First-principles data

crystal  symmetry  case  functional  remark  result  lab value
trigonal Pb2Ag5O6  P-31m  neutral Pb-on-Ag antisite (3-fold site), 26-atom supercell  r²SCAN  -  N(E) within ~0.4 eV of EF 0.151 states/eV per atom  -
monoclinic BiIn2Au3(010) surface  C2/m  slab thickness = 10.8 Å  PBEsol+D3(BJ)  doubtful: it includes the strain energy of another functional's geometry  E_surf 0.84 J/m²  -
rhombohedral GaScN2(11-20) surface  R-3m  slab thickness = 6.2 Å  GGA-PBE  -  electron affinity 2.85 eV  -
trigonal Mg3S2Te  P3m1  Sb substituting for Mg (next to 1 S and 3 Te), 1/12 substitution  GGA-PBE  doubtful: the moment doesn't fit the electron count, so bands are partly filled on this k-mesh  total spin moment per cell 0.667 Bohr magnetons; largest single-site spin moment (m_max) 0.184 Bohr magnetons  -
tetragonal Al2Y3(100) surface  P42/mnm  slab thickness = 12.4 Å  GGA-PBE  -  E_surf 1.19 J/m²  -
In3Te4  R-3m  -  optB88-vdW  -  N(E) within ~0.4 eV of EF 0.263 states/eV per atom  -
monoclinic Sn2ZrSe6  C2/m  -  PBE+D3(BJ)  -  average spacing between neighboring layers 6.004 Å  -
monoclinic Pt3TiSi3Ge  Pm  -  GGA-PBE  -  calculated electronic band gap 0.00 eV  -
hexagonal lithium peroxide(11-20) surface  -  slab thickness = 4.7 Å  GGA-PBE  -  electron affinity 2.48 eV  -
hexagonal osmium (Os)  P63/mmc  (11-20) facet, slab thickness = 12.4 Å  GGA-PBE  -  E_surf 4.15 J/m²  -
trigonal WTaS4  P-3m1  -  PBE+D3(BJ)  -  cell length a 3.227 Å; cell length c 24.09 Å  -
CuNi11Al4  Pm-3m  -  r²SCAN  -  formation energy per atom -0.36 eV/atom  -
monoclinic AlInCu2O4  C2/m  Pd substituting for Cu, with 25% palladium  PBE+U  -  total spin moment per cell 1 Bohr magnetons; largest single-site spin moment (m_max) 0.361 Bohr magnetons  -
monoclinic BaPSe3(010) surface  P21/c  slab thickness = 16.3 Å  PW91  -  calculated electronic band gap 0.00 eV  -
epsilon-InSe  P-6m2  sheet, 3 layers  HSE06@PBE  -  calculated electronic band gap 1.37 eV  InSe (P-6m2): optical gap = 1.9 eV (film, 2 layers, 300 K, photoluminescence)
monoclinic AlGa3In2Sb6  Cm  -  PET-OMat-S (machine-learned potential)  -  G_VRH 23.04 GPa; Young's modulus (Voigt–Reuss–Hill average) 58.26 GPa; maximum zone-centre vibrational frequency of the computational cell 290.1 cm⁻¹  -
trigonal Al3Ni2Co  P-3m1  Zn substituting for Co, 1/6 substitution  GGA-PBEsol  -  cell length a 4.050 Å; cell length c 4.965 Å; ⟨d⟩ from the doped site to its 8 NNs 2.567 Å; change in average atomic volume 1.382 %  -
NiH  Fm-3m  (110) surface, 15.8 Å film  revPBE  -  E_surf 1.59 J/m²  -
2H epsilon-gallium selenide  -  -  HSE06@PBE  -  calculated minimum direct band gap 1.489 eV  smallest direct gap = 2.13 eV (ε, single crystal, 4.2 K, magneto-optical absorption)
SnGeSi4O12  C2  -  r²SCAN  doubtful: it includes the strain energy of another functional's geometry  excess enthalpy over a mechanical mixture of C2 GeSi2O6 and C2 SnSi2O6 3.488 meV atom⁻¹  -
YScSi2O7  C2  neutral Si vacancy, 33-atom cell  r2SCAN+rVV10  doubtful: the run may have ended in a false, metastable or unconverged electronic or spin state  total spin moment per cell 4 Bohr magnetons; largest single-site spin moment (m_max) 1.300 Bohr magnetons  -
orthorhombic Cd2Zn2S3Se  Amm2  -  Stillinger-Weber (force field)  -  atomic volume 23.0 Å³ per atom  -
rhombohedral GaAlO3  R3c  neutral Ga-on-Al antisite, 40-atom simulation cell, with respect to the elemental phases  r²SCAN  -  E_f 3.18 eV  -
RuCoNi3Al5  Amm2  -  SCAN  doubtful: it includes the strain energy of another functional's geometry  formation energy per atom -0.79 eV/atom  -
monoclinic GaIn3Se4  Pm  Sn substituting for In (site 1 of 3), with 16.7% tin  r2SCAN+rVV10  -  calculated largest gap near EF 0.406 eV; calculated ε(lowest unoccupied) − ε(highest occupied) 0.000 eV  -
A-type lanthanum oxide  -  Zr substituting for La, 1/12 substitution  rVV10  doubtful: it includes the strain energy of another functional's geometry  energy of substitution 2.10 eV  -
monoclinic ZnMnS2  Cm  -  PBE0  -  calculated largest gap near EF 3.759 eV; calculated ε(lowest unoccupied) − ε(highest occupied) 3.759 eV; largest single-site spin moment (m_max) 4.405 Bohr magnetons  -
cubic gold (Au)  Im-3m  (111) facet, slab thickness = 3.7 Å  PBE+SOC  -  E_vac − EF 5.03 eV  Au (Fm-3m): work function = 5.5 eV ((111) face, two-photon photoemission)
rhombohedral FeCo(11-20) surface  R-3m  slab thickness = 7.5 Å  GGA-PBE  -  magnetic moment 2.15 Bohr magnetons per atom  -
epsilon-InAu3  -  -  r²SCAN  doubtful: it includes the strain energy of another functional's geometry  formation energy per atom -0.14 eV/atom  -
SrBiO2I  Cmcm  (100) surface, 11.7 Å film  r2SCAN+D3(BJ)  doubtful: it includes the strain energy of another functional's geometry  E_surf 1.02 J/m²  -
monoclinic ZrHf2S2Se4  Cm  Br substituting for S, 1/6 substitution  PET-OMat-S+D3(BJ) (machine-learned potential)  -  energy of substitution 0.03 eV  -